DFT results

At the PBEsol level, tellurium(IV) oxide (TeO$_{2}$) (space group C2, #5) (biaxially strained by -1.5% in the (100) plane) (remark: doubtful: it relaxed to a cell whose proportions differ from the given one's by over 8%) shows a calculated E$_{g}$^dir of 2.810 eV. Experimentally, unstrained TeO2 (alpha-TeO2 (paratellurite), P41212) has a smallest direct gap of 3.79 eV (powder, diffuse reflectance spectroscopy).

At the GFN1-xTB (tight binding) level, GeSi$_{5}$C$_{6}$ (space group C222, #21) (at the lattice parameters of SnSi$_{5}$C$_{6}$) shows a calculated E$_{g}$^dir of 2.100 eV.

According to r2SCAN, AlCdSbS (space group R3m, #160) has a calculated E$_{g}$^dir of 0.647 eV.

According to r2SCAN, Na2HgSiS4 (space group I-42m) (-3% uniaxial strain along [110]) has a calculated E$_{g}$^dir of 2.055 eV.

At the LDA level, HfSr$_{2}$S$_{4}$ (space group I4/mmm, #139) shows a calculated E$_{g}$^dir of 0.508 eV.

According to PBEsol, Ag2Na3H5 (space group C2/m) (on the lattice of K2Na3H5) has a calculated E$_{g}$^dir of 1.297 eV.

At the HSEsol level, LaKTe$_{2}$ (space group R$\bar{3}$m, #166) shows a calculated E$_{g}$^dir of 2.768 eV.

According to M11, Pb$_{3}$GeO$_{6}$ (space group R$\bar{3}$, #148) has a calculated E$_{g}$^dir of 6.656 eV.